Calculated properties

| Compound | Space group | Case | measured | Functional | Remark | Result |
|---|---|---|---|---|---|---|
| antiperovskite Sc₃InN | - | -4.5% biaxial strain in the (001) plane | - | DFT-PBE | without LO-TO splitting | top zone-centre optical mode 581 cm-1 |
| Hf₃Zr₃Si₂O₁₆ | C2 | - | - | DFT-PBE | - | theoretical lowest direct bandgap 4.155 eV |
| CsLa₂CAs | P4mm | on the lattice of CsY2CAs | - | DFT-PBEsol | - | average distance from each atom to its closest neighbor 2.727 angstrom; ⟨d⟩ from the La site to its 2 NNs 2.480 angstrom |
| Cd2Zn2SSe3 | Pm | - | - | DFT (LDA) | doubtful: it includes the strain energy of another functional's geometry | heat of formation -0.6 eV atom⁻¹ |
| Pb₂RuTaO₆ | P4/mmm | - | - | DFT (LDA) | - | magnetization M 0.1 μ_B/atom |
| Ru₂Pt | C2/m | +6.75% shear strain between [001] and [010] | - | DFT-r2SCAN | - | density of electronic states g(E) within roughly 0.2 eV on either side of the Fermi level 0.909 states/eV per atom; E(ε) − E(0) 27.27 meV per atom; shearing stress 9.130 GPa |
| theta-alumina | - | -1.2% uniaxial strain along [001] | unstrained Al2O3 (sapphire, R-3c): band gap 9.0 eV | DFT-PBEsol | - | theoretical lowest direct bandgap 4.830 eV |
| A15 niobium-germanium | - | -2% biaxial strain in the (110) plane | - | PET-OMat-S (machine-learned potential) | - | E(ε) − E(0) 11.72 meV per atom; direction-averaged in-plane stress σip (positive for tension) -5.712 GPa |
| Pb₂TiRuO₆ | Pmm2 | +1.6% biaxial strain in the (001) plane, other dimensions held | - | DFT-HSE06 | - | maximum local spin moment 1.098 Bohr magnetons |
| ZnSO₄ (zinc sulfate) | F4̄3m | at 1.5 GPa | - | DFT-PBEsol | - | theoretical band gap 4.7 eV |
| Sn₂SSe | - | two-dimensional crystal, on the lattice of Ge2SSe | - | PBE0@PBE | - | ionization potential 4.8 eV |
| Cs₄PtPdF₁₂ | R3̄m | - | - | PBE0@PBE | - | theoretical band gap 4.6 eV |
| In₄PAs₂Sb | Amm2 | - | - | SevenNet-l3i5+D3(BJ) (machine-learned potential) | - | Debye temperature from elastic wave velocities 204.6 K |
| Ta₃W₃N₄ | P4mm | +2.25% uniaxial strain along [001], other dimensions held | - | r2SCAN+rVV10 | - | theoretical band gap 0.0 eV |
| vacancy-ordered double perovskite potassium hexachlorotitanate | Fm3̄m | -0.8% uniaxial strain along [110] | unstrained K2TiCl6 (Fm-3m): volume 26.08 Å³/atom (diffraction) | DFT-PBEsol | - | volume per atom 25 Å³ per atom |
| ferroelectric lithium niobate | - | +1.5% biaxial strain in the (0001) plane | - | DFT (LDA) | - | E(ε) − E(0) 2.879 meV per atom; direction-averaged in-plane stress σip (positive for tension) 3.362 GPa |
| Ge5Si2C | P3m1 | +1% biaxial strain in the (0001) plane | - | DFT-PBE | - | density of electronic states g(E) within roughly 0.2 eV on either side of the Fermi level 0.070 states/eV per atom |
| reidite (zirconium silicate) | I4₁/a | - | volume 10.09 Å³/atom (diffraction) | PW91 | - | volume per atom 10 Å³ per atom |
| Sn₃N₄ (tin nitride) | I4̄3d | - | Sn3N4 (γ, spinel, Fd-3m): density 7.42 g/cm³ | DFT-PBEsol | - | calculated density 6.684 g/cm³; average distance from each atom to its closest neighbor 2.058 angstrom; lattice constant a 7.426 angstrom; ⟨d⟩ from the Sn site to its 4 NNs 2.058 angstrom |
| MgZnTe₂ | P4̄m2 | - | - | DFT (LDA) | - | heat of formation -0.6 eV atom⁻¹ |
| Co₅Ag₂Cu | P3m1 | - | - | DFT-PBEsol | - | magnetization M 1.0 μ_B/atom |
| Ti₂TaNbCo₈ | P3m1 | - | - | DFT (LDA) | doubtful: it includes the strain energy of another functional's geometry | heat of formation -0.3 eV atom⁻¹ |
| VCoSi | F-43m | - | - | DFT-PBE | without LO-TO splitting | top zone-centre optical mode 355 cm-1 |
| HoB₂ (holmium diboride) | P6/mmm | +1% biaxial strain in the (0001) plane | unstrained HoB2 (P6/mmm): volume 11.85 Å³/atom (diffraction) | PBE+U | - | volume per atom 12 Å³ per atom |